First-principles data

Crystal; Symmetry; System; Theory; Remark; Average volume per atom [Å³ per atom]; measured
V₂Sn; I4/mmm, No. 139; +1.5% equibiaxial strain in (001); DFT (r2SCAN); -; 15.9; -
Rb₃SF; Pm-3m, No. 221; -; MS2; -; 30.0; -
SrTiO₃ (strontium titanate); R-3c, No. 167; -; HISS; doubtful; 11.7; SrTiO3 (Pm-3m): volume = 11.85 Å³/atom (diffraction)
Ga₂Sb₄N₃P₃; P3m1, No. 156; -; rev-vdW-DF2; -; 20.4; -
beta-gallium(II) sulfide; -; at 2 GPa; r2SCAN+D3(BJ); -; 20.3; GaS (P63/mmc) at ambient pressure: volume = 21.57 Å³/atom (diffraction)
V₃Ag; Pm-3m, No. 221; -; DFT-PBEsol; -; 13.9; -
Pb₅Se₆; C2/m, No. 12; -; DFT-PBEsol; -; 29.0; -
delta-NbNi₃; -; -3% axial strain in the [100] direction; hybrid DFT (HSE06); -; 11.8; unstrained NbNi3 (Pmmn): volume = 12.44 Å³/atom (diffraction)
TaMoRh₈; Cmmm, No. 65; +2% equibiaxial strain in (001); DFT-PBEsol; -; 14.3; -
Ca₄AgSnN₂; Amm2, No. 38; -1.2% axial strain in the [001] direction; DFT (r2SCAN); -; 21.2; -
V₇Ag; I4/mmm, No. 139; -; DFT (r2SCAN); -; 13.7; -
Ni₃AuCu₂Sn₂; Amm2, No. 38; +3% axial strain in the [001] direction; DFT (r2SCAN); -; 14.3; -
Nb₈Ni; I4/mmm, No. 139; -; DFT (r2SCAN); -; 17.2; -
Zr₂NiAu; Pmc2₁, No. 26; -; DFT (r2SCAN); -; 18.6; -
Rb₃SbF₆; R3, No. 146; -1% equibiaxial strain in (0001); DFT (r2SCAN); -; 20.2; -
TaMo₃; Immm, No. 71; -; DFT (r2SCAN); -; 16.1; -
AuSe (gold monoselenide); C2/c, No. 15; -; DFT-PBEsol; -; 21.8; AuSe (C2/m): volume = 23.11 Å³/atom (diffraction)
Zn5SeTe4; Cm; +2% uniaxial strain along [001]; DFT (r2SCAN); -; 27.6; -
Mo₂S₃ (molybdenum sesquisulfide); P2₁/m, No. 11; -; GFN1-xTB (tight binding); doubtful: it relaxed to a cell whose proportions differ from the given one's by over 8%; 18.7; volume = 16.48 Å³/atom (diffraction)
Hg₃Zn₂S₅; I-4m2, No. 119; -; DFT-PBEsol; -; 22.8; -
C12H4I4Se2S4; P-1; -; r2SCAN+D3(BJ); -; 17.7; -
CeSn; I41/amd; -; DFT-PBEsol; -; 26.3; -
MgFeCl₆; R-3, No. 148; AFM, alternating (10-11) planes; DFT-PBEsol; -; 20.0; -
Ba₃MgFe₂O₉; P-3m1, No. 164; -; DFT (r2SCAN); -; 12.3; -
titanium dioxide-II; -; -; hybrid DFT (HSE06); -; 10.1; TiO2 (P42/mnm): volume = 10.39 Å³/atom (300 K, diffraction)
NbCoCu₄; F-43m, No. 216; +3% equibiaxial strain in (001); HSEsol; -; 12.4; -
Ba₃Sr₂CdO₆; C2, No. 5; -; hybrid DFT (HSE06); -; 18.6; -
Y₃CoGaS₇; P6₃, No. 173; spin-restricted; DFT (r2SCAN); -; 20.1; -
ZrPtSi; Pnma, No. 62; +1% axial strain in the [001] direction; DFT (r2SCAN); -; 16.4; unstrained ZrPtSi (Pnma): volume = 16.17 Å³/atom (295 K, diffraction)
Zr₅Ge₃; P6₃/mcm, No. 193; at 3 GPa; MACE-MPA-0 (machine-learned potential); -; 19.3; -
RuF2I2; Cmmm; -; r2SCAN+rVV10; "not the ground state; doubtful: it relaxed to a cell whose proportions differ from the given one's by over 8%"; 23.4; -
Y₆IrS₁₂; R-3, No. 148; -; DFT (r2SCAN); -; 23.0; -